Calculated properties

cerium copper silicide (CeCu₂Si₂) (space group I4/mmm) / r²SCAN+D4 (remark: in its own antiferromagnetic order) / magnetic moment per atom: 0.00 μ_B/atom
rock-salt lead telluride (space group Fm3̄m) / OFR2 / longitudinal velocity of sound: 3.13 km/s / transverse sound velocity vt: 1.82 km/s / θD: 176 K [lab value: longitudinal speed of sound 2900 m/s (NaCl type), transverse speed of sound 1600 m/s (NaCl type), Debye temperature 129 K (from fit of thermal expansion V(T), neutron powder diffraction)]
In2Te3 (space group Imm2), on the r2SCAN+rVV10 structure / QSGW with the vertex / calculated direct gap Eg^dir: 1.21 eV [lab value: In2Te3 (F-43m): smallest direct gap 1.14 eV (298 K)]
strontium hafnate (space group Pnma) / SCAN / formation energy per atom: -3.64 eV per atom [lab value: formation enthalpy -426.26 kcal/mol (298 K)]
orpiment (arsenic(III) sulfide) (space group P2₁/c), using the r2SCAN-rVV10 relaxed structure / G0W0 from r²SCAN, plus r²SCAN's shift by spin-orbit coupling / calculated Eg: 2.98 eV [lab value: band gap 2.5 eV (monoclinic)]
AsK₃Se₁₁Ta₂ (space group Cc), using the r2SCAN-rVV10 relaxed structure / DD-RSH-CAM with spin-orbit coupling / calculated Eg: 2.26 eV
zircon-type LuVO4 (space group I41/amd) / PBE / calculated Eg: 2.90 eV [lab value: band gap 3.8 eV (single crystal)]
fluorite-type strontium chloride (space group Fm3̄m) / rev-vdW-DF2 / elastic tensor component C33: 73.0 GPa / elastic tensor component C44: 9.4 GPa / elastic tensor component C66: 9.4 GPa [lab value: C44 9.72 GPa]
lutetium nickel borocarbide (space group I4/mmm) / HSE06 / incompressibility: 198 GPa
vacancy-ordered double perovskite cesium hexabromostannate (space group Fm3̄m) / r²SCANh / mean atomic volume: 36.7 Å³ per atom
wolframite-type MgWO4 (space group P2/c) / r2SCAN / cohesive energy (Ec): 6.16 eV per atom
Cs2In2(Te4O10)(TeO3)2 (space group P-1) / SCAN / formation energy per atom: -1.42 eV per atom
rock-salt rubidium bromide / revTPSS / formation energy per atom: -1.83 eV per atom [lab value: formation enthalpy -93.5 kcal/mol (298 K)]
rubidium silver vanadium sulfide (Rb₂AgVS₄) (space group Fddd) / PBEsol / lattice constant a: 5.702 Å / length of lattice vector b: 13.319 Å / cell parameter along the c axis: 22.988 Å [lab value: a = 5.82, b = 13.359, c = 23.184 Å (diffraction, on the paper's own axes)]
LuPd3 (space group Pm-3m) / rVV10 / lattice constant a: 4.117 Å [lab value: a = 4.029 Å (diffraction)]
tetragonal strontium tungstate / r2SCAN / lattice constant a: 5.433 Å / cell parameter along the c axis: 11.935 Å [lab value: a = 5.414, c = 11.93 Å (powder, X-ray diffraction)]
orthorhombic barium bromide, using the r2SCAN-rVV10 relaxed structure / LC-ωPBE / calculated direct gap Eg^dir: 10.42 eV
tetragonal TlSe (space group I4/mcm) / LAK / formation energy per atom: -0.34 eV per atom [lab value: formation enthalpy -14.65 kcal/mol (298 K)]
gallium tin selenide (Ga₄SnSe₇) (space group Pc) / LDA / lattice constant a: 7.482 Å / length of lattice vector b: 6.563 Å / cell parameter along the c axis: 12.854 Å / angle β between lattice vectors a and c: 107.30 degrees [lab value: a = 7.577, b = 6.666, c = 13.023 Å (293 K, X-ray diffraction, on the paper's own axes)]
calcium metagermanate perovskite (space group Pnma) / vdW-DF-cx / mean atomic volume: 10.4 Å³ per atom [lab value: volume 10.32 Å³/atom (diffraction)]
platinum diselenide (space group P3̄m1) / r2SCAN / formation energy per atom: -0.44 eV per atom
AlO₈Te₂V (space group P2₁/c) / HSEsol / calculated direct gap Eg^dir: 4.08 eV [lab value: band gap 2.9 eV (UV-vis diffuse reflectance)]
Ga2Sn2S5 (space group Pna21) / PBE / calculated direct gap Eg^dir: 1.81 eV
cubic BaSnO3 (space group Pm-3m) / RPBE / ε(0): 27.3 [lab value: static permittivity 20 (perovskite, ceramic, 293 K, at 1 MHz)]
cesium bismuth selenide (CsBi₃Se₅) (space group Pnma), using the r2SCAN-rVV10 relaxed structure / CAM-B3LYP / calculated Eg: 3.78 eV
ClNa₃O₄W (space group P4/nmm) / HSE06 / calculated direct gap Eg^dir: 6.28 eV
Ba6Ge25 (space group P4132) / PBE0 / formation energy per atom: -0.28 eV per atom
anti-NiAs-type chromium monohydride / r2SCAN / lattice constant a: 2.816 Å / cell parameter along the c axis: 4.536 Å [lab value: a = 2.719, c = 4.433 Å (powder, 8 K, neutron diffraction)]
gadolinium scandium sulfide (GdScS₃) (space group Pnma) / PBE0 / mean atomic volume: 21.5 Å³ per atom [lab value: volume 21.24 Å³/atom (diffraction)]
tenorite (cupric oxide) / r²SCAN+D4 / formation energy per atom: -0.78 eV per atom [lab value: formation enthalpy -157 kJ/mol, or -0.814 eV/atom (298 K)]
rock-salt cobalt(II) oxide / BLYP (remark: the mean of the levels into which its lower symmetry splits it; the same as its TO mode, since it is a metal in this method) / zone-center LO phonon frequency: 316 1/cm [lab value: zone-centre LO phonon 552 cm⁻¹ (rock-salt, 298 K, IR reflectance)]
columbite cobalt niobate / PBE0 / calculated Eg: 4.60 eV